Computed values

formula, space group, case, theory, remark, result, expt.
ReCoP, Pnma, sheared by +1.12% between the [010] and [100] axes, DFT-PBEsol, -, density of states within about 0.4 eV of the Fermi energy 0.813 states/eV per atom, -
Al₃B₃N₅P, P3m1, -, rev-vdW-DF2, doubtful: the cell's symmetry or starting geometry may have kept it from a lower structure, enthalpy of formation -0.43 eV/atom, -
Hf₂TiSiO₈, Cmm2, +2% (100) biaxial strain, PET-OMat-S (machine-learned potential), -, cell volume per atom 11.3 Å³/atom, -
Hf2Zr2NbN5, I4/mmm, -1% biaxial strain in the (110) plane, PET-OMat-S (machine-learned potential), -, "ΔE vs. the undeformed cell 4.372 meV/atom; average in-plane normal stress (+ tensile, − compressive) -6.122 GPa", -
PrLaNi2Ge4, Immm, -, DFT-PBE, 4f levels left out, "computed band gap on the k-point mesh, which may exceed the true gap (0 if below 0.1 eV) 0.00 eV", -
SnPtS₄, P3̄m1, +1% (0001) biaxial strain, PBE+D3(BJ), -, relative change in the (0001) interplanar spacing -1.537 %, -
HfNbO4, P-4m2, -, SevenNet-0 (machine-learned potential), -, cell volume per atom 11.2 Å³/atom, -
rutile SnO₂, -, -1.2% (110) biaxial strain, rigid-ion Morse (force field), without LO-TO splitting, highest Γ-point phonon frequency 882 1/cm, "unstrained SnO2 (rutile (cassiterite), P42/mnm): highest zone-centre phonon = 773 cm⁻¹ (Raman)"
CdZnO₂, P3m1, +0.75% strain applied along the [0001] axis, DFT-PBEsol, -, cell volume per atom 14.0 Å³/atom, -
InScO₃, P6₃/mmc, -, DFT-PBE, -, enthalpy of formation -2.46 eV/atom, -
MnFePd3Ni3, P-4m2, -, DFT-PBEsol, -, lattice constant a 3.679 Å; unit cell dimension c 7.404 Å; volumetric mass density 10.04 g/cm³; mean distance to the closest neighbouring atom 2.547 Å; shortest center-to-vertex distance in the Mn coordination polyhedron 2.601 Å; largest Mn–ligand distance in the first coordination shell 2.699 Å, -
ZrTiSe4, P-3m1, on the lattice of ZrTiS4, PBE+D3(BJ), -, density of states within about 0.2 eV of the Fermi energy 0.253 states/eV per atom, -